{"compound": "NiAu2CuSn2", "space_group": "#71", "method": "MVS", "average DOS within approximately ±0.2 eV of the Fermi level [states/eV per atom]": 0.400}
{"compound": "HfPtSi", "space_group": "#62", "method": "DFT (PBEsol)", "average volume per atom [Å^3/atom]": 15.7, "experiment": "volume = 15.91 Å³/atom (diffraction)"}